Calculated properties

Task: estimate the r²SCAN result for orthorhombic zinc germanium nitride (Ima2).
Answer: lattice constant a 5.518 Å, lattice constant b 7.400 Å, lattice constant c 5.255 Å, density 5.139 g/cm³, mean distance to the nearest neighbour 1.854 Å and shortest distance from Zn to another atom 1.926 Å

Task: estimate the HSE06 result for monoclinic HfTiZr$_{2}$S$_{8}$ (C2/m).
Answer: calculated band gap 0.88 eV

Q: What does PBE give for In4ISe2S (Cm)?
A: The volume is 32.7 Å³/atom.

Q: What does r²SCAN give for orthorhombic PdFe$_{2}$ (Immm)?
A: The calculated band gap is 0.00 eV.

Q: What does PBE give for rhombohedral In$_{2}$AlGaO$_{6}$ (R3) (under biaxial strain of -3% in the (0001) plane)?
A: The calculated smallest direct gap is 2.206 eV.

Q: What does LDA give for trigonal Mo$_{4}$SSe$_{5}$Te$_{2}$ (P3m1) (P3m1-type order, 12% pairs of dissimilar atoms) (remark: doubtful: it includes the strain energy of another functional's geometry)?
A: The energy of formation is -0.60 eV/atom.

Q: What does Stillinger-Weber (force field) give for trigonal HgZnSe$_{2}$ (P3m1) (remark: without LO-TO splitting)?
A: The top optical phonon is 317 cm-1.

Q: What does PBE give for α-berlinite (aluminum phosphate) (external pressure of 10 GPa)?
A: The mean electron mass is 0.48 m_e.

Task: estimate the PBE result for monoclinic In$_{5}$AlN$_{3}$Sb$_{3}$ (Pm).
Answer: energy of formation 0.09 eV/atom

Task: estimate the PBE result for trigonal magnesium germanium nitride (P3m1) (remark: doubtful: the gap is so narrow that the bands may be inverted).
Answer: hole mass (harmonic mean over directions) 0.411 m_e

In experiments on LaFeO3 (Pnma), the ordered moment is 4 μB (for Fe, 290 K, neutron powder diffraction).
Task: estimate the PBEsol result for rhombohedral LaFeO3 (R-3c).
Answer: hole mass (harmonic mean over directions) 0.520 m_e and largest spin moment on one atom 3.653 μB

Q: What does rVV10 give for SnMoS4 (P-6m2)?
A: The volume is 20.7 Å³/atom.

Task: estimate the PBEsol result for MgZnO2 (Cm) (Cm order with 50% unlike pairs).
Answer: energy relative to the Cm order with 56% unlike pairs 0.481 meV/atom

Task: estimate the PBEsol result for RhPtCuAl3 (Pmmm).
Answer: volume 15.9 Å³/atom

Task: estimate the PET-MAD-S 1.6 (machine-learned potential) result for cubic Zr$_{4}$CN$_{3}$ (Pm$\bar{3}$m).
Answer: shear modulus (Hill average) 149.2 GPa, Young's modulus (Hill average) 361.7 GPa, elastic constant C11 484.1 GPa, elastic constant C12 71.71 GPa, elastic constant C44 119.9 GPa and Poisson's ratio (Hill average) 0.212

Q: What does PET-MAD-S 1.6 (machine-learned potential) give for cubic LiCaBr$_{3}$ (Pm$\bar{3}$m)?
A: The volume is 35.8 Å³/atom.

Q: What does PET-MAD-S 1.6 (machine-learned potential) give for trigonal Al$_{2}$InGaSe$_{6}$ (P$\bar{3}$m1)?
A: The lowest optical phonon at the zone centre (negative if imaginary) is 20.92 cm⁻¹.

Q: What does PBE+U give for Pb2FeTaO6 (P4/mmm) (+1.8% shear strain between [110] and [001]) (remark: not the ground state)?
A: The calculated band gap is 0.46 eV.

Q: What does PBE give for Pb4Sn2S4TeSe (Amm2) (-0.5% biaxial strain in the (001) plane)?
A: The mean electron mass is 0.51 m_e.

Q: What does PET-OMat-S (machine-learned potential) give for trigonal B$_{6}$NSb$_{5}$ (P3m1)?
A: The volume is 16.6 Å³/atom.

Task: estimate the PBEsol result for tetragonal In$_{2}$GaSb$_{3}$ (I$\bar{4}$m2) (remark: doubtful).
Answer: elastic constant C44 28.56 GPa, Poisson's ratio (Hill average) 0.295, Vickers hardness (empirical estimate) 3.242 GPa, longitudinal speed of sound in a polycrystal 3.616 km/s, transverse speed of sound in a polycrystal 1.950 km/s and elastic Debye temperature 202.9 K

Q: What does revTPSS give for monoclinic HfTiSi$_{3}$Ge (Cm) (remark: doubtful: it includes the strain energy of another functional's geometry)?
A: The energy of formation is -0.65 eV/atom.

Task: estimate the PBE+U result for monoclinic K$_{2}$NaV$_{3}$O$_{9}$ (Pm).
Answer: lattice constant a 9.148 Å, lattice constant b 3.339 Å, lattice constant c 15.05 Å and β of the conventional cell 105.9 °

Q: What does vdW-DF-cx give for monoclinic W$_{3}$MoSe$_{8}$ (Pm)?
A: The energy of formation is -0.50 eV/atom.